TaNbAsP (Cm, #8)
functional: DFT-HSE06
calculated electronic band gap: 0.00 eV

BaAg2Zn2 (I4/mmm, #139)
functional: DFT (LDA)
calculated electronic band gap: 0.00 eV

CsNiI3 (P63/mmc, #194), (10-10) facet, slab thickness = 13.7 Å
functional: DFT-HSE06
remark: not the ground state
calculated electronic band gap: 2.53 eV
observed: bulk CsNiI3 (P63/mmc): optical gap = 1.47 eV (powder, diffuse reflectance)

Na2LiRhH6 (Fm-3m, #225), (110) facet, slab thickness = 5.1 Å
functional: DFT-HSE06
calculated electronic band gap: 4.34 eV